DFT results

* Al2PSb [R3m], -1.6% biaxial strain in the (11-20) plane: HSE06@PBE (remark: doubtful: the step to a band edge, which was taken from another method's bands, may not hold here) calculated smallest direct gap 0.956 eV
* InAlNSb [P3m1]: PBE+D3(BJ) formation energy 0.0 eV/atom
* ScGaO3 [R32]: MACE-MPA-0 (machine-learned potential) shear modulus (Hill average) 76.41 GPa, Young's modulus (Hill average) 200.4 GPa, elastic constant C11 304.9 GPa, elastic constant C12 140.8 GPa, elastic constant C13 112.1 GPa, elastic constant C33 264.6 GPa
* silicon dioxide [C2221]: BKS (force field) volume 15 Å³/atom [observed: volume 15.08 Å³/atom (diffraction)]
* zirconium orthosilicate [P-4m2], on the lattice of ZrTiO4: DFT-PBEsol mean distance to the nearest neighbour 1.947 Å, mean distance from the Si site to its 4 nearest neighbours 1.905 Å
* HfTiN2 [Pmmn], -2% biaxial strain in the (001) plane: PET-MAD-S 1.6 (machine-learned potential) lowest optical phonon at the zone centre (negative if imaginary) 113.5 cm⁻¹
* Nb4AsP3 [Cm]: DFT-PBEsol energy relative to the Pmm2 order 4.696 meV/atom
* SrMn2Si2 [P4mm]: PET-OMat-S (machine-learned potential) (remark: without LO-TO splitting) highest zone-center phonon 379 cm-1